First-principles data

formula  symmetry  case  functional  remark  result  experimental value
WMoSSe$_3$  P3m1  applied [1-100]–[11-20] shear of +4.5%  rev-vdW-DF2  -  directionally averaged hole effective mass (harmonic mean) 0.903 mₑ; strain-induced change in total energy 9.576 meV per atom; shearing stress (τ) 3.422 GPa  -
Re$_2$O$_4$Cl$_5$  P1  -0.75% biaxial strain parallel to (001)  rev-vdW-DF2  doubtful  directionally averaged hole effective mass (harmonic mean) 6.259 mₑ  -
Sr2HfTiO6  Amm2  +4.5% shear strain between [001] and [100]  mBJ  doubtful  directionally averaged hole effective mass (harmonic mean) 1.587 mₑ  -
tantalum niobium oxide TaNbO$_5$  P2/m  under 20 GPa pressure  r2SCAN  -  directionally averaged hole effective mass (harmonic mean) 2.574 mₑ  -
ordered Ge$_{0.5}$Si$_{2.5}$N$_4$  Pm  -  LDA  -  directionally averaged hole effective mass (harmonic mean) 1.050 mₑ  -
ordered Ge$_{1.5}$Si$_{1.5}$N$_4$  Cc  -  r2SCAN  -  directionally averaged hole effective mass (harmonic mean) 1.415 mₑ  -
ordered GaSe$_{0.25}$S$_{0.75}$  -  2D sheet, in-plane uniaxial ε = +1.6%, ⊥ shortest lattice translation  r2SCAN+D3(BJ)  doubtful  directionally averaged hole effective mass (harmonic mean) 2.563 mₑ  -
B$_5$AlP$_4$As$_2$  Cm  -  r2SCAN  -  directionally averaged hole effective mass (harmonic mean) 0.246 mₑ  -
Sc2InGaO6  P-3m1  -  PBE  -  directionally averaged hole effective mass (harmonic mean) 0.671 mₑ; shear modulus (VRH average) 40.99 GPa; polycrystalline Young's modulus (Hill) 112.9 GPa; elastic stiffness c11 230.4 GPa; elastic stiffness c12 194.1 GPa  -
CaLa2TiO6  P21/c  +1.5% uniaxial strain along [010]  r2SCAN  doubtful  directionally averaged hole effective mass (harmonic mean) 2.829 mₑ  -
Be$_2$Zn$_2$S$_3$Se  P3m1  -  PBEsol  -  directionally averaged hole effective mass (harmonic mean) 0.493 mₑ; shear modulus (VRH average) 43.01 GPa; polycrystalline Young's modulus (Hill) 109.9 GPa; elastic stiffness c11 139.6 GPa; elastic stiffness c12 56.07 GPa  -
Al2PAs  P3m1  -  revPBE+D3(BJ)  -  directionally averaged hole effective mass (harmonic mean) 0.350 mₑ  -
CsPbBr$_3$ (cesium lead bromide)  Pm-3m  in the CsPbI$_3$ lattice  SCAN  -  directionally averaged hole effective mass (harmonic mean) 0.281 mₑ  unstrained CsPbBr3 (Pnma): hole mass 0.26 m_e (angle-resolved photoelectron spectroscopy)
hafnium zirconium tin oxide Hf$_2$ZrSnO$_8$  R3m  -  r2SCAN+D3(BJ)-ATM  -  directionally averaged hole effective mass (harmonic mean) 0.906 mₑ  -
yttrium scandium indium nitride YScInN$_3$  Pm  -  r2SCAN  doubtful  directionally averaged hole effective mass (harmonic mean) 0.652 mₑ  -
Sn$_3$SSe$_5$  R3  -0.75% biaxial strain parallel to (0001)  LAK  -  directionally averaged hole effective mass (harmonic mean) 0.649 mₑ  -
vacancy-ordered double perovskite cesium chloroplatinate  Fm-3m  (001) biaxial strain, ε$_∥$ = +1.5%, ε$_⊥$ = 0  PBEsol  doubtful  directionally averaged hole effective mass (harmonic mean) 3.311 mₑ  -
yttrium scandium indium nitride YSc$_3$In$_3$N$_7$  I4mm  applied [110]–[001] shear of +3.6%  PBE  doubtful: the gap is so narrow that the bands may be inverted  directionally averaged hole effective mass (harmonic mean) 0.354 mₑ  -
Li$_4$SrSe$_2$Br$_2$  P4/mmm  uniaxial strain ε = -1.5% along [110]  PW91  -  directionally averaged hole effective mass (harmonic mean) 0.858 mₑ  -
ZrSi4GeN8  I-4  +0.8% biaxial strain in the (001) plane  r2SCAN  doubtful  directionally averaged hole effective mass (harmonic mean) 2.386 mₑ  -
tausonite (STO)  -  -3% biaxial strain parallel to (111)  RPBE  -  directionally averaged hole effective mass (harmonic mean) 1.163 mₑ  -
GeSi$_2$O$_6$  C222  -  optB88-vdW  doubtful  directionally averaged hole effective mass (harmonic mean) 3.062 mₑ  -
anatase titanium dioxide  I4$_1$/amd  -2% biaxial strain parallel to (110)  LDA (VWN)  doubtful  directionally averaged hole effective mass (harmonic mean) 1.384 mₑ  unstrained TiO2 (anatase, I41/amd): hole mass 0.8 m_e (298 K)
W$_2$Mo$_2$SSe$_7$  P3m1  -0.8% biaxial strain parallel to (0001)  GFN1-xTB (tight binding)  doubtful  directionally averaged hole effective mass (harmonic mean) 0.965 mₑ  -